First-principles data

| formula | symmetry | system | theory | remark | result | observed |
|---|---|---|---|---|---|---|
| In₃WTe₂ | I4/mmm, No. 139 | - | MACE-MPA-0 (machine-learned potential) | doubtful: the cell is unstable against strain in DFT | incompressibility 41 GPa | - |
| NaLa₂InTe₄ | P2/m, No. 10 | - | MACE-MPA-0 (machine-learned potential) | - | incompressibility 26 GPa | - |
| Ag2HgBr2I2 | P1 | - | GGA-PBEsol | - | volume per atom 33.3 Å^3/atom | - |
| 1T-PdTe₂ | - | - | GGA-PBEsol | - | a-axis length 4.036 Å; c-axis length 5.085 Å; crystallographic density D_x 8.372 g/cm3; ⟨d_NN⟩ 2.697 Å; average distance from Pd to its 6 nearest neighbors 2.697 Å | a = 4.037, c = 5.13 Å (X-ray diffraction), density 8.29 g/cm³ (CdI2 type, polycrystal) |
| HfTiNi₄ | F-43m, No. 216 | - | DFT-LDA | - | average DOS within approximately ±0.4 eV of the Fermi level 1.170 states/eV per atom | - |
| Sr2Sb2O2S3 | C2/m | -1.2% biaxial strain in the (001) plane | r²SCAN | - | volume per atom 21.6 Å^3/atom | - |
| HfZrTi₂Nb₂N₆ | Amm2, No. 38 | - | HSE | - | enthalpy of formation -1.55 eV atom⁻¹ | - |
| TiPtSi | F-43m | at 6 GPa | GLLB-SC | - | calculated energy band gap 1.51 eV | - |